SrOs2O6 [P-31m] / SevenNet-l3i5 (machine-learned potential) (remark: without LO-TO splitting) / highest optical phonon frequency at Γ: 630 1/cm
wurtzite InP [P6_3mc], -2.4% uniaxial strain along [11-20], other dimensions held / GGA-PBEsol (remark: without LO-TO splitting) / highest optical phonon frequency at Γ: 336 1/cm; vs observed: unstrained InP (zinc blende (B3), F-43m): highest zone-centre phonon 306.9 cm⁻¹ (confocal micro-Raman)
CuSnBi [F-43m] / r²SCAN (remark: without LO-TO splitting) / highest optical phonon frequency at Γ: 106 1/cm
Sc2GeSi2 [P4/mbm] / MACE-MPA-0 (machine-learned potential) (remark: without LO-TO splitting) / highest optical phonon frequency at Γ: 404 1/cm
PtSi4C4Sn [P3m1] / PET-OMat-S (machine-learned potential) (remark: without LO-TO splitting) / highest optical phonon frequency at Γ: 873 1/cm
TiPd2 [I4/mmm], +2% uniaxial strain along [100] / HSE (remark: without LO-TO splitting) / highest optical phonon frequency at Γ: 215 1/cm
RuB [P-6m2], +1% biaxial strain in the (10-10) plane / PET-OMAD-S (machine-learned potential) (remark: without LO-TO splitting) / highest optical phonon frequency at Γ: 551 1/cm
B2 PdAl [Pm-3m], -1.2% biaxial strain in the (001) plane / GGA-PBEsol (remark: doubtful: the k-mesh, or the interpolation on it, may be too coarse; without LO-TO splitting) / highest optical phonon frequency at Γ: 244 1/cm
Na2TiTeO6 [R3], -2.4% biaxial strain in the (0001) plane, other dimensions held / MACE-MPA-0 (machine-learned potential) (remark: without LO-TO splitting) / highest optical phonon frequency at Γ: 691 1/cm
Ga2In2TeS3Se2 [P1] / HSE (remark: without LO-TO splitting) / highest optical phonon frequency at Γ: 387 1/cm
Ca2AuO2Br [R-3m] / HSE (remark: without LO-TO splitting) / highest optical phonon frequency at Γ: 609 1/cm
cubic ZnO2 / r²SCAN (remark: without LO-TO splitting) / highest optical phonon frequency at Γ: 882 1/cm
WS2 [R-3m] / r2SCAN+rVV10 (remark: without LO-TO splitting) / highest optical phonon frequency at Γ: 385 1/cm; vs observed: WS2 (P63/mmc): highest zone-centre phonon 438.3 cm⁻¹ (powder, 300 K, infrared reflectance)
ordered In0.25Ga0.75Te0.75S0.25 [P3m1], +2% biaxial strain in the (0001) plane, other dimensions held / r2SCAN+D3(BJ) (remark: without LO-TO splitting) / highest optical phonon frequency at Γ: 284 1/cm
BeZnGe2As4 [I-42m] / GGA-PBEsol (remark: without LO-TO splitting) / highest optical phonon frequency at Γ: 530 1/cm
Na2Li2SrP2 [R-3m] / HSE (remark: without LO-TO splitting) / highest optical phonon frequency at Γ: 383 1/cm
2-MnP4 [P-1], -1% biaxial strain in the (010) plane / MACE-MPA-0+D3(BJ) (machine-learned potential) (remark: without LO-TO splitting) / highest optical phonon frequency at Γ: 511 1/cm
Sr2Ga3Ge [Pmm2] / GGA-PBEsol (remark: without LO-TO splitting) / highest optical phonon frequency at Γ: 262 1/cm
PtAg2Cu3 [P2/m], on the lattice of NiAg2Cu3 / r²SCAN (remark: without LO-TO splitting) / highest optical phonon frequency at Γ: 258 1/cm
NaSc2BiO6 [R3], at 4 GPa / revPBE0+SOC (remark: without LO-TO splitting) / highest optical phonon frequency at Γ: 678 1/cm
Ni5Ag [P4/mmm] / r²SCAN (remark: without LO-TO splitting) / highest optical phonon frequency at Γ: 287 1/cm
Ba2Cu3AgO4 [C2/m], at 3 GPa / PET-OMat-S (machine-learned potential) (remark: without LO-TO splitting) / highest optical phonon frequency at Γ: 618 1/cm
MgAl2Se4 [I-4] / Hartree-Fock (remark: without LO-TO splitting) / highest optical phonon frequency at Γ: 385 1/cm
Zr2Hf3Ir [R-3m] / HSE (remark: without LO-TO splitting) / highest optical phonon frequency at Γ: 207 1/cm